Calculated properties

formula	space group	case	functional	remark	result	measured
rhombohedral lanthanum aluminum oxide	-	-	vdW-DF-cx	-	elastic tensor component C$_{33}$ 390 GPa; elastic tensor component C$_{44}$ 115 GPa; elastic tensor component C$_{66}$ 87.3 GPa	C33 = 411 GPa (Brillouin scattering and ultrasound), C44 = 121 GPa (Brillouin scattering and ultrasound), C66 = 93 GPa (Brillouin scattering and ultrasound)
OsSb2	Pnnm	-	BEEF-vdW	-	formation energy per atom 0.1 eV/atom	formation enthalpy = -22.2 kJ/mol (powder, high-temperature direct synthesis calorimetry)
Sm2O3	C2/m	-	r2SCAN	-	a-axis lattice constant 14.247 Å; lattice constant b 3.618 Å; cell parameter along the c axis 8.865 Å; angle between the a and c axes 99.93 °	a = 14.16, b = 3.621, c = 8.84 Å (powder X-ray diffraction, on the paper's own axes)
Tl6SeI4	P4/mnc	on the r2SCAN+rVV10 structure	HSE06	-	calculated direct band gap 1.91 eV	band gap = 1.86 eV
BaAl4Se7	Pc	-	r²SCAN+rVV10	-	binding energy per atom relative to free atoms 4.30 eV/atom	-
skutterudite cobalt triarsenide	Im$\bar{3}$, no. 204	-	rev-vdW-DF2	-	bulk modulus K 117 GPa	bulk modulus = 101 GPa (skutterudite)
orthorhombic dinickel silicide	-	-	r²SCAN+rVV10	-	bulk modulus K 222 GPa	bulk modulus = 147 GPa (Pbnm, third-order Birch-Murnaghan fit to 75 GPa, X-ray diffraction)
Th$_{2}$Se$_{5}$	Pbcn, no. 60	-	BEEF-vdW	-	volume 25 A^3/atom	volume = 24.07 Å³/atom (diffraction)
wolframite-type indium tantalate	-	-	r2SCAN	-	volume 12 A^3/atom	volume = 11.98 Å³/atom (diffraction)
empressite (AgTe)	-	-	optB88-vdW	it relaxed far from the starting structure	calculated direct band gap 0.42 eV	band gap = 0.73 eV (orthorhombic)
Fe3Si	Fm-3m	-	RPBE	-	polycrystalline shear modulus G 84.2 GPa; isotropic Young's modulus 222 GPa; orientation-averaged Poisson's ratio 0.317; elastic tensor component C$_{11}$ 255 GPa; elastic tensor component C$_{12}$ 175 GPa; elastic tensor component C$_{13}$ 175 GPa	shear modulus = 88 GPa (experimental value quoted from Rausch and Kayser), Young's modulus = 203.07 GPa, C11 = 234.09 GPa (DO3), C12 = 156 GPa (single crystal, 293 K, ultrasonic)
Y-124 (Y124)	-	-	optB86b-vdW	-	volume 13 A^3/atom	volume = 13.42 Å³/atom (11 K, diffraction)